formula, space group, case, lab value, functional, remark, result
ZrMo2N3, "P4/mmm, No. 123", -, -, DFT-PBEsol, -, average volume per atom 10.5 Å^3/atom
CrIr3, "Pm-3m, No. 221", -, -, DFT-PBEsol, -, minimum optical phonon frequency ω_min at the Γ point (imaginary modes negative) 125.7 1/cm
Rb2LuGaBrCl5, "P1, No. 1", -, -, PET-OMAD-S (machine-learned potential), doubtful, bulk modulus 22 GPa
α-Si3N4, -, +1.5% biaxial strain in the (11-20) plane, "unstrained Si3N4 (P31c): optical gap = 5.6 eV (powder, diffuse reflectance edge)", r²SCAN+D3(BJ), -, theoretical minimum direct energy gap 5.412 eV
Na2InSbI3Br3, "P1, No. 1", -, -, MACE-MPA-0 (machine-learned potential), -, formation energy from the elements -1.02 eV per atom
Cd2STe, "P-4m2, No. 115", +3.6% uniaxial strain along [100], -, DFT (LDA), -, strain energy 5.140 meV per atom; stress along the uniaxial loading direction (positive for tension) 1.657 GPa
ZrGa2-type TiAl2, -, -3% biaxial strain in the (100) plane, -, EAM (force field), without LO-TO splitting, maximum zone-center phonon frequency (no LO-TO splitting) 429 1/cm
In2B4N3P3, "C222, No. 21", -, -, TM, -, density of electronic states g(E) within roughly 0.4 eV on either side of the Fermi level 0.168 states/eV per atom
Sr3Ga2O6, "I4/mmm, No. 139", -, -, DFT-r2SCAN, -, average volume per atom 13.6 Å^3/atom
PbSi5C6, "C222, No. 21", -, -, DFT (LDA), -, harmonic mean of the directional hole effective masses 0.511 mₑ
MgInZr8Au2, "I4/mmm, No. 139", -, -, DFT-PBEsol, -, formation energy from the elements -0.29 eV per atom
K2CaI4, "C2/m, No. 12", -, -, SevenNet-l3i5+D3(BJ) (machine-learned potential), doubtful: it relaxed to a cell whose proportions differ from the given one's by over 8%, modulus of rigidity (Hill average) 7.12 GPa; Hill Young's modulus E_H 18.29 GPa; frequency of the highest optical mode at Γ in the computed cell 175.5 1/cm; Voigt-Reuss-Hill Poisson ratio ν_VRH 0.284; longitudinal wave velocity of the polycrystalline aggregate 2.525 km/s; transverse elastic wave velocity in the polycrystal 1.386 km/s
Cu2ZnSnS4, P-42m, -3.6% biaxial strain in the (001) plane, "unstrained Cu2ZnSnS4 (I-4): volume = 20.02 Å³/atom (293 K, diffraction)", DFT-PBEsol, -, average volume per atom 18.9 Å^3/atom
CdZnSn2As4, "I-4, No. 82", at 3 GPa, -, PBE0-1/3, -, average volume per atom 25.4 Å^3/atom
bct Si, "I4/mmm, No. 139", +1.5% uniaxial strain along [001], "unstrained Si (cubic, Fd-3m): band gap = 1.11 eV", DFT (LDA), -, theoretical VBM–CBM gap 0.00 eV
TiNiGe, "P-6m2, No. 187", -, -, MS-B86bl, -, density of electronic states g(E) within roughly 0.2 eV on either side of the Fermi level 0.644 states/eV per atom; average Fermi velocity 3.113 10⁵ m/s
MgCN2, "R-3m, No. 166", -, "a = 3.273, c = 14.128 Å (powder X-ray diffraction)", DFT-HSE06, -, lattice parameter along the a axis 3.270 Å; unit-cell edge length c 14.10 Å; density ρ 2.454 g/cc; nearest-neighbor distance averaged over all atoms 1.466 Å
Be2Si2P3As, C2, -, -, DFT-PBEsol, -, theoretical VBM–CBM gap 0.83 eV
CaGa3Al4, "P4/mmm, No. 123", -, -, vdW-DF-cx, -, theoretical VBM–CBM gap 0.00 eV
Zn6SeTe3S2, C2, -, -, DFT (LDA), -, density of electronic states g(E) within roughly 0.4 eV on either side of the Fermi level 0.250 states/eV per atom
CaHgO2, P63/mmc, -, -, DFT-r2SCAN, -, electron effective mass 0.58 mₑ
K3SeO4H, P-43m, -, -, DFT-PBEsol, -, average volume per atom 19.2 Å^3/atom
InSb3P2As2, "Cm, No. 8", on the lattice of InGa3P2As2, -, DFT-PBEsol, -, minimum optical phonon frequency ω_min at the Γ point (imaginary modes negative) 20.78 1/cm
CsIrO2, "R-3m, No. 166", -, -, DD-RSH-CAM, -, theoretical VBM–CBM gap 3.46 eV